{"formula": "trigonal Te", "sg": "P3121", "case": "+1.5% uniaxial strain along [11-20]", "xc": "PBE+D3(BJ)", "lattice parameter along the a axis [angstrom]": 4.301, "c [angstrom]": 5.932, "mass per unit volume [g/cm3]": 6.627, "average nearest-neighbor distance [angstrom]": 2.932, "smallest first-neighbour distance of tellurium [angstrom]": 2.932, "maximum first-shell Te–neighbour separation r_max [angstrom]": 2.936, "measured": "unstrained Te (hex, P3121): a = 4.45 Å; unstrained Te (hexagonal-rhombohedral, P3121): density 6.24 g/cm³ (293 K)"}
{"formula": "rhombohedral barium titanium oxide", "case": "+1.6% biaxial strain in the (0001) plane", "xc": "GGA-PBE", "lattice parameter along the a axis [angstrom]": 5.831, "c [angstrom]": 7.061, "mass per unit volume [g/cm3]": 5.588, "average nearest-neighbor distance [angstrom]": 2.052, "smallest first-neighbour distance of titanium [angstrom]": 1.865, "maximum first-shell Ti–neighbour separation r_max [angstrom]": 1.865, "measured": "unstrained BaTiO3 (P4mm): density 5.9 g/cm³; unstrained BaTiO3 (R3m): a = 5.654, c = 6.954 Å (diffraction)"}
{"formula": "GaAlCu2Co2As2", "sg": "Pm, #6", "case": "+1.2% biaxial strain in the (100) plane", "xc": "GGA-PBE", "lattice parameter along the a axis [angstrom]": 5.686, "length of lattice vector b [angstrom]": 3.384, "c [angstrom]": 5.927, "mass per unit volume [g/cm3]": 7.157, "average nearest-neighbor distance [angstrom]": 2.361, "smallest first-neighbour distance of gallium [angstrom]": 2.386}
{"formula": "MoS2", "case": "sheet", "xc": "GGA-PBE", "lattice parameter along the a axis [angstrom]": 3.185, "average nearest-neighbor distance [angstrom]": 2.413, "out-of-plane distance between the outermost atoms [angstrom]": 3.126, "smallest first-neighbour distance of sulfur [angstrom]": 2.413, "maximum first-shell S–neighbour separation r_max [angstrom]": 2.413}
{"formula": "YCoGa4", "sg": "Cmcm", "xc": "GGA-PBE", "lattice parameter along the a axis [angstrom]": 4.120, "length of lattice vector b [angstrom]": 15.50, "c [angstrom]": 6.463}
{"formula": "GaBAs2", "sg": "P3m1", "xc": "GGA-PBE", "lattice parameter along the a axis [angstrom]": 3.708, "c [angstrom]": 12.47, "mass per unit volume [g/cm3]": 5.152, "average nearest-neighbor distance [angstrom]": 2.220}
{"formula": "ZnCdC4N4S4", "sg": "I-4, #82", "xc": "GGA-PBEsol", "lattice parameter along the a axis [angstrom]": 11.03, "c [angstrom]": 4.681, "mass per unit volume [g/cm3]": 2.393, "average nearest-neighbor distance [angstrom]": 1.459, "smallest first-neighbour distance of carbon [angstrom]": 1.175, "maximum first-shell C–neighbour separation r_max [angstrom]": 1.175, "measured": "a = 11.135, c = 4.376 Å (X-ray diffraction)"}
{"formula": "WPO5", "sg": "Pnma", "case": "+0.5% biaxial strain in the (001) plane", "xc": "GGA-PBEsol", "lattice parameter along the a axis [angstrom]": 11.28, "length of lattice vector b [angstrom]": 5.350, "c [angstrom]": 6.603, "mass per unit volume [g/cm3]": 4.912, "average nearest-neighbor distance [angstrom]": 1.626, "smallest first-neighbour distance of tungsten [angstrom]": 1.861, "measured": "WPO5 (Pnma): a = 11.188, b = 5.228, c = 6.558 Å (single crystal, single-crystal X-ray diffraction at room temperature, on the paper's own axes)"}
{"formula": "Sn4Se3S", "sg": "Pm-3m, #221", "case": "+1.2% biaxial strain in the (111) plane", "xc": "GGA-PBE", "lattice parameter along the a axis [angstrom]": 6.031, "mass per unit volume [g/cm3]": 5.633, "average nearest-neighbor distance [angstrom]": 3.015, "smallest first-neighbour distance of sulfur [angstrom]": 3.015, "maximum first-shell S–neighbour separation r_max [angstrom]": 3.015, "strain perpendicular to the (111) plane [%]": -1.126}
{"formula": "NbAlPb2O6", "sg": "P4/mmm, #123", "case": "+1.5% biaxial strain in the (001) plane", "xc": "DFT-LDA", "lattice parameter along the a axis [angstrom]": 3.974, "c [angstrom]": 7.650, "mass per unit volume [g/cm3]": 8.665, "average nearest-neighbor distance [angstrom]": 2.071, "smallest first-neighbour distance of aluminum [angstrom]": 1.874, "maximum first-shell Al–neighbour separation r_max [angstrom]": 1.987}
{"formula": "TiSn3S4Se4", "sg": "Cm", "case": "-3% uniaxial strain along [100]", "xc": "r²SCAN", "lattice parameter along the a axis [angstrom]": 12.27, "length of lattice vector b [angstrom]": 7.667, "c [angstrom]": 7.397, "mass per unit volume [g/cm3]": 4.807, "average nearest-neighbor distance [angstrom]": 2.545, "smallest first-neighbour distance of titanium [angstrom]": 2.392}
{"formula": "CuInOTe", "sg": "Pmm2, #25", "case": "at 0.5 GPa", "xc": "GGA-PBEsol", "lattice parameter along the a axis [angstrom]": 3.814, "length of lattice vector b [angstrom]": 4.000, "c [angstrom]": 5.307, "mass per unit volume [g/cm3]": 6.604, "average nearest-neighbor distance [angstrom]": 2.231, "smallest first-neighbour distance of tellurium [angstrom]": 2.525}
{"formula": "Zn2CdMgO4", "sg": "Pmm2, #25", "xc": "DFT-LDA", "lattice parameter along the a axis [angstrom]": 3.263, "length of lattice vector b [angstrom]": 6.596, "c [angstrom]": 4.599, "mass per unit volume [g/cm3]": 5.562, "average nearest-neighbor distance [angstrom]": 1.974, "smallest first-neighbour distance of oxygen [angstrom]": 1.943}
{"formula": "boron nitride", "sg": "P63/mmc, #194", "case": "-1% biaxial strain in the (0001) plane", "xc": "rVV10", "lattice parameter along the a axis [angstrom]": 2.491, "mass per unit volume [g/cm3]": 2.297, "average nearest-neighbor distance [angstrom]": 1.438, "smallest first-neighbour distance of boron [angstrom]": 1.438, "maximum first-shell B–neighbour separation r_max [angstrom]": 1.438, "strain perpendicular to the (0001) plane [%]": -0.166, "measured": "unstrained BN (hexagonal (h-BN), P63/mmc): a = 2.504, c = 6.66 Å; unstrained BN (hexagonal, P63/mmc): density 2.2 g/cm³"}
{"formula": "Nb2CN", "sg": "Imm2", "case": "+0.5% biaxial strain in the (001) plane", "xc": "GGA-PBE", "lattice parameter along the a axis [angstrom]": 3.022, "length of lattice vector b [angstrom]": 5.763, "c [angstrom]": 5.194, "mass per unit volume [g/cm3]": 7.776, "average nearest-neighbor distance [angstrom]": 2.236, "smallest first-neighbour distance of carbon [angstrom]": 2.248}
{"formula": "FeTa4P", "sg": "P4/mcc, #124", "xc": "GGA-PBE", "lattice parameter along the a axis [angstrom]": 6.110, "c [angstrom]": 5.085, "measured": "a = 6.101, c = 5.006 Å (Nb4CoSi type, X-ray diffraction)"}